compound  symmetry  case  method  remark  result  measured
β-tridymite silicon(IV) oxide  -  at 4 GPa  GGA-PBE  doubtful  hole mass (harmonic mean over directions) 1.469 m_e  -
tetragonal GeSi₂  I4̄m2  uniaxial strain ∥ [001]: -2%  GFN1-xTB (tight binding)  without LO-TO splitting  highest zone-center phonon 439 cm⁻¹  -
orthorhombic Ni₃Pd  Pmmn  -  GGA-PBE  -  volume 12.1 Å³ per atom  -
tetragonal MoAg  P4/mmm  biaxially strained by +2.4% in the (001) plane  GGA-PBEsol  -  lattice constant a 2.706 Å; lattice constant c 4.379 Å; density 10.56 g/cm³; mean distance to the nearest neighbour 2.706 Å; shortest distance from Mo to its first shell of neighbours 2.706 Å; longest distance from Mo to its first shell of neighbours 2.908 Å  -
cubic C (carbon)  Fd3̄m  biaxially strained by +2.4% in the (001) plane  PBEsol0  -  computed band gap 5.10 eV  unstrained C (diamond II, Fd-3m): band gap = 5.47 eV
orthorhombic ordered Sn₀.₅Ge₀.₅Se₀.₅Te₀.₅  Pmc2₁  -  GW (G0W0@PBE)  -  computed band gap 0.57 eV  -
InTe  -  sheet  r²SCAN  -  ionization energy 5.69 eV  -
orthorhombic Cd₃PAs  Cmme  -  PET-MAD-S 1.6 (machine-learned potential)  -  bulk modulus 57 GPa  -
rhombohedral NaBa₃BiO₆  R3̄c  -  DFT-LDA  -  electron effective mass 0.50 electron masses  -
Mn2SSe  P-6m2  at 20 GPa  GGA-PBEsol  -  change in volume -23.57 %  -
Zn3S2Se  C222  -  PW91  -  computed smallest direct gap 1.034 eV  -
hexagonal CsBa₂PI₂  P6̄m2  -  DFT-LDA  -  computed smallest direct gap 1.167 eV  -
purple gold (AuAl₂)  -  uniaxial strain ∥ [001]: +1.5%  PBEsol+SOC  -  density of states within about 0.2 eV of the Fermi level 0.296 states/eV per atom; mean Fermi velocity 10.32 10⁵ m/s  -
monoclinic Ti₂PdNiSi₄  Pm  -  GGA-PBEsol  -  shortest distance from Si to its first shell of neighbours 2.362 Å; longest distance from Si to its first shell of neighbours 2.913 Å  -
rhombohedral MnCoNi₆  R3̄m  at 4 GPa  DFT-LDA  -  computed band gap 0.00 eV  -
Au2ClBr  P3m1  -  SevenNet-l3i5 (machine-learned potential)  doubtful: it relaxed to a cell whose proportions differ from the given one's by over 8%  volume 28.1 Å³ per atom  -
PbSiGe2  R3m  -  PET-MAD-S 1.6 (machine-learned potential)  -  lowest optical phonon at the zone centre (negative if imaginary) 48.34 cm⁻¹  -
monoclinic Mg₄HfSnO₈  C2/m  -  r²SCAN  -  formation energy -2.87 eV per atom  -
orthorhombic Ba₂CaTi₃O₉  Cmmm  -  rigid-ion Morse (force field)  -  shear modulus (Hill average) 88.71 GPa; Young's modulus (Hill average) 226.0 GPa; Poisson's ratio (Hill average) 0.274; longitudinal speed of sound in a polycrystal 7.262 km/s; transverse speed of sound in a polycrystal 4.054 km/s; elastic Debye temperature 581.3 K  -
trigonal Ga₂InP₃  P3m1  biaxially strained by -1.5% in the (0001) plane  PET-OMAD-S (machine-learned potential)  -  energy relative to the unstrained cell 4.807 meV/atom; mean in-plane stress, positive in tension -2.389 GPa  -
orthorhombic FeB₄ (iron tetraboride)  Pnnm  at 5 GPa  RPBE  -  volume 7.1 Å³ per atom  FeB4 (Pnnm) at ambient pressure: volume = 7.28 Å³/atom (diffraction)
t-elemental selenium  -  under biaxial strain of +1.6% in the (101̄0) plane, other dimensions fixed  HSE  -  computed smallest direct gap 1.042 eV  unstrained Se (P3221): smallest direct gap = 1.95 eV (at an unstated temperature)
cubic K₂PbCuCl₆  Fm3̄m  at 1 GPa  PBE+D3(BJ)  doubtful  density of states within about 0.2 eV of the Fermi level 0.168 states/eV per atom  -
tetragonal NaCoBiO₄  P4₃22  -  PBE+U  -  magnetic moment 0.21 μB per atom  -